Simulation summary

When UWB4 (Cmmm) ((001) plane strained biaxially by +2%) is calculated with BLYP (remark: doubtful), the net spin moment is 0.2 μ_B/atom.

When WZr2Mo2C5 (R3m) (on the lattice of WTi2Mo2C5) is calculated with DFT-PBEsol, the density of states within about 0.2 eV of the Fermi energy is 0.477 states/eV per atom.

When V3PdCu (I4mm) ((001) plane strained biaxially by +1.5%) is calculated with MS1, the density of states within about 0.2 eV of the Fermi energy is 0.791 states/eV per atom.

When CoPSe4 (C2/m) is calculated with r²SCAN+rVV10, the ρ is 5.603 g cm⁻³, the mean nearest-neighbor separation is 2.367 angstrom, the a-axis length is 11.87 angstrom, the unit-cell parameter b is 3.453 angstrom, the lattice constant c is 5.964 angstrom and the ∠(a, c) of the conventional cell is 100.2 degrees.

We ran DFT-PBEsol on CoRuNi2Si4 (P4mm) (remark: doubtful: the average over energy may be far from the value at the Fermi level itself, and can even change the other way) and found that its density of states within about 0.2 eV of the Fermi energy is 0.442 states/eV per atom.

When MgAlGaHfO6 (R3) is calculated with DFT-PBEsol, the CBM effective mass is 0.40 m0.

We ran rVV10 on C6H21GaN3P (Cc) and found that its mean bond length between the Ga site and its 3 nearest neighbours is 1.581 angstrom.

We ran DFT-HSE06 on TaIr3Al2 (P63/mmc) and found that its atomic volume is 15 Å3/atom.

When GeSiC3 (Imm2) (at 5 GPa) is calculated with DFT-r2SCAN, the a-axis length is 2.781 angstrom, the unit-cell parameter b is 16.04 angstrom, the lattice constant c is 4.366 angstrom, the ρ is 4.663 g cm⁻³, the mean nearest-neighbor separation is 1.725 angstrom and the smallest first-neighbour distance of silicon is 1.830 angstrom.

When CuCr2S4 (I41/amd) ((001) plane strained biaxially by +1%) is calculated with DFT-PBEsol, the atomic volume is 16 Å3/atom. Experimentally, unstrained CuCr2S4 (Fd-3m) has a volume of 16.91 Å³/atom (diffraction).

When Cu2CdGeSeS3 (P1) (P1 ordered phase, 67% dissimilar pairs) is calculated with DFT-PBEsol, the calculated energy band gap is 0.2 eV.

We ran PET-MAD-S 1.6 (machine-learned potential) on Ag5Al4 (P-1) and found that its atomic volume is 17 Å3/atom.

We ran DFT-PBEsol on Ta4CoFe3 (P4/mmm) and found that its ΔH_f is -0.2 eV per atom.

We ran DFT-PBEsol on Pt6GaSn (Fm-3m) (at 9 gigapascals) and found that its atomic volume is 15 Å3/atom.

When Ag7Ge (Fm-3m) ((001) plane strained biaxially by +1%) is calculated with DFT-r2SCAN, the atomic volume is 17 Å3/atom.

We ran WC on GaAl4N5 (I4/m) (-4.5% uniaxial deformation along [100], cell otherwise fixed) and found that its calculated energy band gap is 3.5 eV.

When Pt4AgPdGe2 (Cm) is calculated with DFT-HSE06, the calculated energy band gap is 0.0 eV.

When FeRhPt4 (Amm2) is calculated with PET-OMat-S (machine-learned potential), the bulk modulus is 147 GPa.

We ran DFT (LDA) on Ga2Al4P3As3 (Pm) and found that its hole effective mass (harmonic mean over directions) is 0.227 m0.

When Ti3Mo5 (P4/mmm) ((110) plane strained biaxially by -2.4%) is calculated with DFT-PBEsol, the atomic volume is 15 Å3/atom.

When an ultrathin sheet of MoReSe4 is calculated with DFT-PBEsol, the density of states within about 0.2 eV of the Fermi energy is 0.423 states/eV per atom.

When TaPt3Se8 (C2/m) (at 8 gigapascals) is calculated with r²SCAN+rVV10, the density of states within about 0.4 eV of the Fermi energy is 0.318 states/eV per atom.

We ran PET-MAD-S 1.6 (machine-learned potential) on CsPo (F-43m) and found that its bulk modulus is 5 GPa.

We ran vdW-DF2 on IrGe (F-43m) and found that its polycrystalline longitudinal elastic wave velocity v_l is 3.523 km/s, its transverse sound velocity v_t of the polycrystalline aggregate is 1.313 km/s and its Debye temperature derived from elastic moduli is 155.9 K. Experimentally, IrGe (Pnma) has a Debye temperature of 160 K (polycrystal, calorimetric, T^3 term of normal-state low-temperature heat capacity).